We ran r²SCAN on the (010) surface plane of AlN2Sc in Cm, #8 (thickness t = 5.1 Å) and found that its valence band maximum below the vacuum level is 4.5 eV.
Measurements on SnO (P4/nmm) find an ionisation energy of 4.65 eV (film, p-type, measured in air, photoelectron spectroscopy in air). When a sheet of SnO in Pmn21 (3 layers) is calculated with r2SCAN+D3(BJ), the valence band maximum below the vacuum level is 5.3 eV.
We ran GGA-PBE on the (010) surface plane of AlGaO3 in Cc, #9 (thickness t = 11.2 Å) and found that its valence band maximum below the vacuum level is 7.0 eV.
When a (10-10)-cut slab of gallium nitride (GaN) (≈8 Å thick, Ga → In substitution at the outermost Ga sites) is calculated with TPSS, the valence band maximum below the vacuum level is 4.7 eV.
When a two-dimensional structure of Mo2S3Se in P2_1/m, #11 (thickness of 2 layers) is calculated with PBE+D3(BJ), the valence band maximum below the vacuum level is 5.7 eV.
When the (010) surface plane of As5Ga6P in Cm, #8 (thickness t = 6.1 Å) is calculated with LDA, the valence band maximum below the vacuum level is 5.2 eV.
When a two-dimensional structure of BiS4SbSn is calculated with HSE06@PBE (remark: doubtful), the valence band maximum below the vacuum level is 6.2 eV.
When the (110) surface of ZrNF in F-43m (9.1 Å film) is calculated with HSE, the valence band maximum below the vacuum level is 5.5 eV.
When the (111) surface plane of silicon (Si) (slab thickness 19.0 Å, H-passivated) is calculated with GGA-PBEsol, the valence band maximum below the vacuum level is 4.6 eV.
When the (10-10) surface of AlIn2Ga3As6 in P31m (18.4 Å film) is calculated with RPBE, the valence band maximum below the vacuum level is 4.7 eV.
When the (11-20) surface of GaAlN2 in P3m1 (6.3 Å film) is calculated with GGA-PBE, the valence band maximum below the vacuum level is 5.8 eV.
When the (11-20) surface plane of HgMgTe3Zn in P3m1, #156 (thickness t = 6.7 Å) is calculated with HSE, the valence band maximum below the vacuum level is 5.7 eV.
We ran GGA-PBEsol on the (100) surface plane of Au4O3S3 in C2, #5 (thickness t = 12.9 Å) and found that its valence band maximum below the vacuum level is 5.8 eV.
When the (010) surface of monoclinic Ga2S3 in Cc (6.6 Å film) is calculated with PBE+D3(BJ), the valence band maximum below the vacuum level is 6.0 eV.
We ran HSE on the (11-20) surface plane of AsIn2P in R3m, #160 (thickness t = 6.4 Å) and found that its valence band maximum below the vacuum level is 5.4 eV.
When the (10-10) surface plane of wurtzite cadmium oxide (thickness t = 15.7 Å) is calculated with LDA, the valence band maximum below the vacuum level is 6.0 eV.
When the (11-20) surface plane of magnesium phosphide (Mg3P2) in P-3m1, #164 (thickness t = 10.3 Å) is calculated with HSEsol, the valence band maximum below the vacuum level is 4.8 eV.
In experiments on TiO2 (P42/mnm), the ionisation energy is 7.57 eV (single crystal, (001) face, UPS work function plus XPS valence-band edge). We ran SCAN on the (001) surface plane of titanium dioxide-II in Pbcn, #60 (thickness t = 4.9 Å) and found that its valence band maximum below the vacuum level is 7.4 eV.
When a two-dimensional structure of 2H-tungsten ditelluride (thickness of 4 layers) is calculated with LDA, the valence band maximum below the vacuum level is 4.7 eV.
We ran rev-vdW-DF2 on a sheet of BN in Fmm2 (1 layer) and found that its valence band maximum below the vacuum level is 6.0 eV.
We ran LAK on the (010) surface plane of O4SiSn in Cmmm, #65 (thickness t = 9.7 Å) and found that its valence band maximum below the vacuum level is 7.3 eV.
When a two-dimensional structure of Hf2SSe3 in C2/m, #12 (thickness of 2 layers) is calculated with PBE+D3(BJ), the valence band maximum below the vacuum level is 5.6 eV.
We ran HSE06@PBE on the (100) surface plane of Ge2Si in Imma, #74 (slab thickness 4.0 Å, H-passivated) and found that its valence band maximum below the vacuum level is 5.3 eV.
When the (11-20) surface of In2AlSb2As in P3m1 (4.4 Å film) is calculated with r2SCAN+rVV10, the valence band maximum below the vacuum level is 5.2 eV.